MACE-MPA-0 (machine-learned potential) predicts that Nb$_{2}$WVO$_{8}$ in C2/m (remark: not the ground state; doubtful: it relaxed to a cell whose proportions differ from the given one's by over 8%) has a modulus of rigidity (Hill average) of 61.04 GPa, an isotropic Young's modulus in the Voigt–Reuss–Hill (VRH) scheme of 161.4 GPa, a ν$_{H}$ of 0.322, a polycrystalline longitudinal sound velocity of 6.093 km s⁻¹, a transverse elastic wave velocity in the polycrystal of 3.121 km s⁻¹ and an elastic Debye temperature θ$_{D}$ of 453.2 K.
In experiments on Pd (Fm-3m), the shear modulus is 43.44 GPa (fcc (A1)), the Young's modulus is 121 GPa (fcc, 293 K, dynamic), the C11 is 227 GPa (single crystal), the C12 is 174.15 GPa (single crystal, 220 K), the C44 is 71.37 GPa (single crystal, 293 K, ultrasonic) and the Poisson's ratio is 0.39 (polycrystal, 295 K). GFN1-xTB (tight binding) gives face-centered cubic Pd a modulus of rigidity (Hill average) of 8.16 GPa, an isotropic Young's modulus in the Voigt–Reuss–Hill (VRH) scheme of 24.04 GPa, a C$_{11}$ of 151.6 GPa, a C$_{12}$ of 149.2 GPa, a C$_{44}$ of 21.65 GPa and a ν$_{H}$ of 0.473.
MACE-MPA-0 (machine-learned potential) predicts that Sr2HfNbO6 in P4/mmm has a modulus of rigidity (Hill average) of 82.55 GPa, an isotropic Young's modulus in the Voigt–Reuss–Hill (VRH) scheme of 211.4 GPa, a C$_{11}$ of 262.6 GPa, a C$_{12}$ of 136.3 GPa, a C$_{13}$ of 78.42 GPa and a C$_{33}$ of 330.9 GPa.
MACE-MPA-0 (machine-learned potential) gives MgHfO$_{3}$ in R$\bar{3}$ a modulus of rigidity (Hill average) of 73.59 GPa, an isotropic Young's modulus in the Voigt–Reuss–Hill (VRH) scheme of 188.5 GPa, a C$_{11}$ of 276.0 GPa, a C$_{12}$ of 114.4 GPa, a C$_{13}$ of 76.84 GPa and a C$_{33}$ of 218.5 GPa.
PBEsol gives LiInCo$_{4}$Se$_{8}$ in F$\bar{4}$3m a modulus of rigidity (Hill average) of 32.13 GPa, an isotropic Young's modulus in the Voigt–Reuss–Hill (VRH) scheme of 85.11 GPa, a C$_{11}$ of 109.1 GPa, a C$_{12}$ of 66.72 GPa, a C$_{44}$ of 42.46 GPa and a ν$_{H}$ of 0.325.
rigid-ion Morse (force field) gives MgZnO2 in Pmc21 a modulus of rigidity (Hill average) of 34.23 GPa and an isotropic Young's modulus in the Voigt–Reuss–Hill (VRH) scheme of 94.60 GPa.
MACE-MPA-0 (machine-learned potential) predicts that HfZrNb2O8 in C222 has a modulus of rigidity (Hill average) of 32.29 GPa, an isotropic Young's modulus in the Voigt–Reuss–Hill (VRH) scheme of 89.80 GPa, a ν$_{H}$ of 0.390, a polycrystalline longitudinal sound velocity of 5.556 km s⁻¹, a transverse elastic wave velocity in the polycrystal of 2.356 km s⁻¹ and an elastic Debye temperature θ$_{D}$ of 330.0 K.
PET-OMat-S (machine-learned potential) predicts that TaTiSi in P3$_{2}$12 has a modulus of rigidity (Hill average) of 84.42 GPa, an isotropic Young's modulus in the Voigt–Reuss–Hill (VRH) scheme of 216.4 GPa, a C$_{11}$ of 280.6 GPa, a C$_{12}$ of 96.79 GPa, a C$_{13}$ of 103.6 GPa and a C$_{33}$ of 320.0 GPa.
PBEsol predicts that MgGeN$_{2}$ in P3m1 has a modulus of rigidity (Hill average) of 71.61 GPa, an isotropic Young's modulus in the Voigt–Reuss–Hill (VRH) scheme of 183.3 GPa, a C$_{11}$ of 251.2 GPa, a C$_{12}$ of 98.22 GPa and a C$_{13}$ of 67.99 GPa.
PET-OMAD-S (machine-learned potential) predicts that Ta$_{2}$Mo in P$\bar{3}$m1 has a modulus of rigidity (Hill average) of 60.62 GPa, an isotropic Young's modulus in the Voigt–Reuss–Hill (VRH) scheme of 165.3 GPa, a C$_{11}$ of 280.4 GPa, a C$_{12}$ of 163.4 GPa, a C$_{13}$ of 170.9 GPa and a C$_{33}$ of 245.7 GPa.
SevenNet-0 (machine-learned potential) predicts that La$_{2}$PbZrO$_{6}$ in R$\bar{3}$ has a modulus of rigidity (Hill average) of 39.68 GPa, an isotropic Young's modulus in the Voigt–Reuss–Hill (VRH) scheme of 103.7 GPa, a C$_{11}$ of 183.0 GPa, a C$_{12}$ of 101.2 GPa, a C$_{13}$ of 40.59 GPa and a C$_{33}$ of 118.3 GPa.
PBE gives 2H delafossite CuAlO$_{2}$ a modulus of rigidity (Hill average) of 79.90 GPa, an isotropic Young's modulus in the Voigt–Reuss–Hill (VRH) scheme of 206.9 GPa, a C$_{11}$ of 282.8 GPa, a C$_{12}$ of 73.42 GPa and a C$_{13}$ of 82.68 GPa.
MACE-MPA-0 (machine-learned potential) predicts that Sr$_{2}$TiSnO$_{6}$ in P4/mmm (in the Ba$_{2}$TiSnO$_{6}$ lattice) has a modulus of rigidity (Hill average) of 78.92 GPa, an isotropic Young's modulus in the Voigt–Reuss–Hill (VRH) scheme of 192.3 GPa, a C$_{11}$ of 211.4 GPa, a C$_{12}$ of 63.87 GPa, a C$_{13}$ of 62.93 GPa and a C$_{33}$ of 222.4 GPa.
PBEsol gives NiAg3 in Pm-3m (on the lattice of PtAg3) a modulus of rigidity (Hill average) of 26.31 GPa, an isotropic Young's modulus in the Voigt–Reuss–Hill (VRH) scheme of 72.05 GPa, a C$_{11}$ of 109.8 GPa, a C$_{12}$ of 82.60 GPa, a C$_{44}$ of 40.84 GPa and a maximum atom-resolved spin moment of 0.000 Bohr magnetons.
PET-OMat-S (machine-learned potential) predicts that TiMn$_{2}$NbO$_{8}$ in Cmmm (remark: not the ground state) has a modulus of rigidity (Hill average) of 91.02 GPa, an isotropic Young's modulus in the Voigt–Reuss–Hill (VRH) scheme of 234.0 GPa, a ν$_{H}$ of 0.285, a polycrystalline longitudinal sound velocity of 7.979 km s⁻¹, a transverse elastic wave velocity in the polycrystal of 4.374 km s⁻¹ and an elastic Debye temperature θ$_{D}$ of 652.5 K.
MACE-MPA-0 (machine-learned potential) predicts that Mg$_{2}$GeZnO$_{4}$ in P4/mmm has a modulus of rigidity (Hill average) of 50.01 GPa, an isotropic Young's modulus in the Voigt–Reuss–Hill (VRH) scheme of 133.6 GPa, a C$_{11}$ of 190.4 GPa, a C$_{12}$ of 111.5 GPa, a C$_{13}$ of 111.5 GPa and a C$_{33}$ of 173.0 GPa.